Computed values

DFT-PBEsol predicts that Mg3Zn5S4Se4 [Pm] has a calculated lowest direct bandgap of 1.791 eV. DFT-PBE predicts that epsilon-FeSi [P213] (-1.5% uniaxial strain along [111]) (remark: doubtful: the gap is so narrow that the bands may be crossed or inverted) has a calculated lowest direct bandgap of 0.160 eV. When unstrained FeSi (cubic FeSi (B20), P213) is measured, the smallest direct gap is 0.07 eV (single crystal, 7 K, spectroscopic ellipsometry). r2SCAN+rVV10 gives CdGe2I6 [P-3m1] (+2.25% shear strain between [11-20] and [1-100]) a calculated lowest direct bandgap of 2.322 eV. HSE06@PBE predicts that GeSiN2O [P21] (-1% uniaxial strain along [010]) has a calculated lowest direct bandgap of 5.329 eV. PBE+D3 gives AlGaPAs [Pmc2_1] (at 0.5 GPa) a calculated lowest direct bandgap of 1.284 eV. DFT-HSE06 predicts that B3P2Sb [Cmc2_1] (on the lattice of B3P2As) has a calculated lowest direct bandgap of 1.095 eV. RPBE gives cubic ZrO2 a calculated lowest direct bandgap of 3.902 eV. As measured, ZrO2 (monoclinic, P21/c) has a smallest direct gap of 5.3 eV (electron energy loss spectroscopy). DFT-HSE06 gives CsRbSnI6 [F-43m] a calculated lowest direct bandgap of 0.665 eV. DFT-HSE06 predicts that rutile GeO2 [P42/mnm] has a calculated lowest direct bandgap of 3.545 eV. Experiment gives it a band gap of 4.68 eV (rutile). DFT-r2SCAN predicts that MgZn2O3 [P-3m1] (at 9 GPa) has a calculated lowest direct bandgap of 2.659 eV. When MgZn2O3 (alloy, P63mc) is measured, the band gap is 3.99 eV (film, optical transmission). DFT-PBEsol gives cuprite (Cu2O) a calculated lowest direct bandgap of 0.599 eV. Measurements on it find a band gap of 2.17 eV (0 K). HSE06@PBE gives spinel CdAl2S4 a calculated lowest direct bandgap of 3.497 eV. In experiments on CdAl2S4 (tetragonal, I-4), the band gap is 4.2 eV (approximate). r2SCANh gives YGa4N5 [C2/m] a calculated lowest direct bandgap of 2.708 eV. B3LYP predicts that GeSi3 [P3m1] (at 2 GPa) has a calculated lowest direct bandgap of 2.061 eV. PW91 predicts that InGaAlN3 [Cm] (+2.4% biaxial strain in the (010) plane) has a calculated lowest direct bandgap of 0.834 eV. DFT-r2SCAN predicts that Cu2Al2SSe3 [C2] (on the lattice of Cu2Ga2SSe3) has a calculated lowest direct bandgap of 1.362 eV.